First-principles data

## Al2CuTi [#123], cell parameters taken from TiPtAl2
PBEsol+DMFT results
calculated band gap: 0.00 eV

## Fe6CN2 [#162], at 15 GPa
vdW-DF-cx results
calculated band gap: 0.00 eV

## K5AgO2Te [P4/mmm]
HSE results
calculated band gap: 2.67 eV

## Sr2GeO4 [#139]
HSE results
calculated band gap: 4.54 eV

## AlLiCu4 [#12], under uniaxial strain of +2% in the [001] direction
DFT-LDA results
calculated band gap: 0.00 eV

## PtMnSe3S [#6], magnetic configuration: parallel
HSE results
calculated band gap: 0.00 eV

## Mn2LaSiN [#63], under uniaxial strain of -0.75% in the [100] direction
HSE results
remark: doubtful: the gap is so narrow that the bands may be crossed or inverted
calculated band gap: 0.14 eV

## YLaSbP [#160]
HSE results
calculated band gap: 0.00 eV

## Na2LiSbS4 [I-4], on the lattice of Na2LiSbSe4
HSE results
calculated band gap: 3.16 eV

## AgTl2Sb [#38]
GGA-PBEsol results
calculated band gap: 0.00 eV

## TaRb2SBr5 [#107]
GGA-PBEsol results
calculated band gap: 1.58 eV

## Cd2SrK2Te4 [#12]
LMBJ results
calculated band gap: 2.28 eV

## VLi3S3Te [#160]
HSE results
calculated band gap: 2.50 eV

## Sn5S2SeTe2 [#166], -0.8% equibiaxial strain in (0001)
HSE results
calculated band gap: 0.00 eV

## K3SeF [Pm-3m]
SCAN results
calculated band gap: 2.99 eV

## C48H20Cl4 [#2], at 2 GPa
HSE06+D3(BJ) results
calculated band gap: 2.47 eV

## TiLi2Ag2S4 [#5]
HSE results
calculated band gap: 2.59 eV

## Sn4Ca2Eu [#71]
PBEsol+SOC results
calculated band gap: 0.00 eV

## Sn2AuNi3 [#191]
PBEsol+DMFT results
calculated band gap: 0.00 eV

## Zn2Mg2STe3 [#160]
HSE results
calculated band gap: 1.40 eV

## Al5N2As3 [#160]
SCAN results
calculated band gap: 0.00 eV

## Ti3Se4 [#176]
HSE results
calculated band gap: 0.00 eV
observed: Ti3Se4 (C2/m): band gap 0 eV (metallic, no gap)

## MnMg6As2 [#189], P-62m-type order, 50% pairs of dissimilar atoms
HSE results
calculated band gap: 0.00 eV

## Hg3SnCd2Te6 [#8], at 2 GPa
WC results
calculated band gap: 0.00 eV

## AlNiPtRu [#216]
WC results
calculated band gap: 0.00 eV

## GaCr2N [#160]
HSE results
calculated band gap: 0.00 eV

## CaTiF6 [Fm-3m], -1% biaxial strain in the (001) plane
r2SCANh results
calculated band gap: 6.59 eV

## MoPt3Si2 [P4/mmm]
HSE results
calculated band gap: 0.00 eV

## NbTa4CrC6 [#10]
r2SCAN+rVV10 results
calculated band gap: 0.00 eV

## GaAlIn2S4 [#5]
GGA-PBEsol results
calculated band gap: 0.36 eV

## MoNb2TaS8 [#25], at 1.5 GPa
LDA+SOC results
calculated band gap: 0.00 eV

## Bi2AlS4Cl [C2/m]
HSE results
calculated band gap: 2.64 eV